First-principles data

LuCuBi2 (P4/nmm) by r²SCAN+SOC → electronic DOS in a window of about ±0.2 eV centered on the Fermi energy 0.296 states/eV per atom
Mg2Mn2S3Se (R3m, no. 160), on the lattice of Mg2Cd2S3Se by r2SCAN meta-GGA → directionally averaged hole effective mass (harmonic mean) 0.517 m₀, max. atomic spin moment ms 4.474 μB
Nb6AlGaC2 (Amm2, no. 38) by GGA-PBEsol → atomic volume 14.7 Å³ per atom
SbAl4PAs4 (Imm2), at 6 GPa by r2SCAN meta-GGA → cell parameter a 3.902 angstrom, b-axis lattice constant 3.911 angstrom, unit cell dimension c 29.45 angstrom, crystallographic density Dx 4.141 g/cm^3, mean nearest-neighbor separation 2.410 angstrom, shortest Sb–neighbor distance in the first coordination shell 2.718 angstrom
MgTa2O6 (C2/m, no. 12), on the lattice of MgV2O6 by HSE06 hybrid DFT → energy at which optical absorption first reaches 10 per micrometre 6.424 eV, reflectance R at λ = 589 nm 9.966 %, 589 nm refractive index 1.923, k (589 nm) 0.000, 193 nm refractive index 2.588, k (193 nm) 0.147; vs experiment: unstrained MgTa2O6 (P42/mnm): refractive index 2.18 (along c, direct focusing in a polarizing microscope)
NiAg2In3 (P3m1) by v2-sregTM → electronic DOS in a window of about ±0.2 eV centered on the Fermi energy 0.399 states/eV per atom
Nb2V2B3 (C2/m, no. 12) by GGA-PBEsol → atomic volume 12.0 Å³ per atom
InB3NP3 (Pm, no. 6) by r2SCAN meta-GGA (remark: doubtful: the result may have an error that comes from the set-up or the analysis) → reflectance R at λ = 589 nm 32.24 %, 589 nm refractive index 2.702, k (589 nm) 1.498
ZnPbTe2 (P4/mmm, no. 123) by SG4 → electronic DOS in a window of about ±0.2 eV centered on the Fermi energy 0.292 states/eV per atom, avg. Fermi velocity vF 5.734 10⁵ m/s, G_VRH 21.89 GPa, E_Hill 57.41 GPa, C11 79.23 GPa, C12 56.37 GPa
Ti4S4Se3Te (P3m1, no. 156) by r²SCAN+D3(BJ) → formation energy -1.38 eV per atom
CoNi3Se4 (P-43m, no. 215), -1% biaxial strain in the (110) plane by DFT-LDA → electronic DOS in a window of about ±0.2 eV centered on the Fermi energy 0.848 states/eV per atom, spin polarization ratio near the Fermi energy 18.29 %, max. atomic spin moment ms 0.756 μB, magnetocrystalline anisotropy K per atom (K > 0 for an easy axis) 0.001 meV per atom, uniaxial magnetocrystalline anisotropy constant Ku (positive for easy axis) 0.005 MJ/m³, orbital magnetic moment of the most magnetic element 0.030 μB
HfSe3 (P2_1/m, no. 11), +2% uniaxial strain along [100], other dimensions held by HSE06+D3 → calculated band gap Eg 1.12 eV; vs experiment: unstrained HfSe3 (ZrSe3 type, P21/m): optical gap 1.02 eV (diffuse reflectance spectroscopy)
CIN (Pmmn, no. 59) by r²SCAN+D3(BJ) (remark: doubtful) → directionally averaged hole effective mass (harmonic mean) 1.150 m₀
U2N3I3 (Pm, no. 6) by HSE06 hybrid DFT (remark: doubtful) → calculated band gap Eg 0.00 eV
CeRuAsO (P4/nmm) by MS1 → magnetization M 0.19 μ_B/atom
Cu2HgSnS4 (Aem2) by PET-OMat-S (machine-learned potential) → atomic volume 22.2 Å³ per atom
TiWCoCu (Pm, no. 6) by r2SCAN meta-GGA → electronic DOS in a window of about ±0.2 eV centered on the Fermi energy 0.519 states/eV per atom, spin polarization ratio near the Fermi energy 12.06 %, max. atomic spin moment ms 1.208 μB
Ag2CaGe (Fm-3m, no. 225) by HSEsol → Poisson's ratio (Voigt–Reuss–Hill average) 0.436
In4AlP4As (R3m, no. 160) by PET-OMAD-S+D3(BJ) (machine-learned potential) → atomic volume 24.2 Å³ per atom
AgHg2GaTe4 (I-42m, no. 121), -0.75% biaxial strain in the (001) plane by PET-OMat-S (machine-learned potential) → strain-induced change in total energy 0.442 meV per atom, mean biaxial stress (tension positive) -0.287 GPa
LuVN2 (P6_3/mmc, no. 194), on the lattice of LuNbN2 by PET-OMAD-S (machine-learned potential) → G_VRH 128.8 GPa, E_Hill 303.7 GPa, C11 354.6 GPa, C12 73.57 GPa, C13 41.46 GPa, C33 398.2 GPa
YScCTe (P6_3mc, no. 186) by DFT-LDA → electronic DOS in a window of about ±0.2 eV centered on the Fermi energy 0.283 states/eV per atom
PtV2Se6 (C2/m), spins ferromagnetic by rev-vdW-DF2 → atomic volume 20.0 Å³ per atom
CsSrH3 (Pm-3m), on the lattice of CsCaH3 by GGA-PBEsol → electron effective mass 0.39 m₀
La3AuO6 (P2/m, no. 10) by r2SCAN meta-GGA → formation energy -2.98 eV per atom
Sb2B2P3As (P3m1, no. 156) by GGA-PBEsol (remark: without LO-TO splitting) → top zone-centre optical mode 816 1/cm
NiAl2 (C2/m, no. 12) by r2SCAN meta-GGA → shortest Ni–neighbor distance in the first coordination shell 2.446 angstrom, d_max from Ni to its first coordination shell 2.914 angstrom
Ag7In (Fmmm, no. 69) by OFR2 → electronic DOS in a window of about ±0.2 eV centered on the Fermi energy 0.282 states/eV per atom
ZrO2 (P3_121, no. 152) by GGA-PBEsol → electron effective mass 0.64 m₀
CS2 (Cmce), at 1 GPa by HSE06+D3 → atomic volume 25.0 Å³ per atom
Ti2SiGeO8 (I-4m2, no. 119) by MACE-MPA-0+D3(BJ) (machine-learned potential) (remark: without LO-TO splitting) → top zone-centre optical mode 939 1/cm
Co2FeSi (P4/mmm, no. 123) by SevenNet-l3i5 (machine-learned potential) → ΔE vs. Fm-3m order -7.600 meV per atom